PBE+D3(BJ) run on SnZnS2 (Cm) (remark: without LO-TO splitting) finished: highest phonon wavenumber at q = 0 (without LO–TO splitting) = 305 cm^-1
vdW-DF run on HfSnO4 (Cmmm), +1% uniaxial strain along [001] (remark: without LO-TO splitting) finished: highest phonon wavenumber at q = 0 (without LO–TO splitting) = 716 cm^-1
DFT (PBEsol) run on LiZnPS4 (I-4) (remark: without LO-TO splitting) finished: highest phonon wavenumber at q = 0 (without LO–TO splitting) = 543 cm^-1
DFT-LDA run on CrMoO6 (P4212) (remark: without LO-TO splitting) finished: highest phonon wavenumber at q = 0 (without LO–TO splitting) = 1037 cm^-1
MACE-MPA-0+D3(BJ) (machine-learned potential) run on HfSn3S8 (C2/m) (remark: without LO-TO splitting) finished: highest phonon wavenumber at q = 0 (without LO–TO splitting) = 333 cm^-1
DFT (PBEsol) run on Cs2AgInCl6 double perovskite (Fm-3m) (remark: without LO-TO splitting) finished: highest phonon wavenumber at q = 0 (without LO–TO splitting) = 276 cm^-1; vs observed: highest zone-centre phonon 298 cm⁻¹ (powder, Raman spectroscopy)
CHGNet 0.3.0+D3(BJ) (machine-learned potential) run on CdI2-type MgI2 (P-3m1), +2.4% biaxial strain in the (0001) plane, other dimensions held (remark: without LO-TO splitting) finished: highest phonon wavenumber at q = 0 (without LO–TO splitting) = 121 cm^-1
GFN1-xTB (tight binding) run on 2H-WSe2, -2% biaxial strain in the (0001) plane (remark: without LO-TO splitting) finished: highest phonon wavenumber at q = 0 (without LO–TO splitting) = 318 cm^-1; vs observed: unstrained WSe2 (P63/mmc): highest zone-centre phonon 310 cm⁻¹ (resonant Raman scattering)